Compound, Space group, Case, Theory, Remark, Result, experiment
WMo3Te8, Imm2, -, LAK, doubtful, electron effective mass m* 0.48 m₀, -
SiC, Imm2, -, SevenNet-0 (machine-learned potential), -, cell volume per atom 10.5 Å^3/atom, "SiC (24-layer polytype, R3m): volume 10.37 Å³/atom (diffraction)"
rock-salt LaSb, Fm-3m, +2% biaxial strain in the (001) plane, DFT-PBE, -, ρ_calc 5.962 g/cm³; mean nearest-neighbor separation 3.257 Å; shortest Sb–neighbor distance in the first coordination shell 3.257 Å; maximum first-shell Sb–neighbour separation r_max 3.338 Å; ε⊥ (normal to the (001) plane) -0.473 %, -
WTaS2Se2, Pm, -, optB88-vdW, doubtful: it includes the strain energy of another functional's geometry, formation energy from the elements -0.90 eV atom⁻¹, -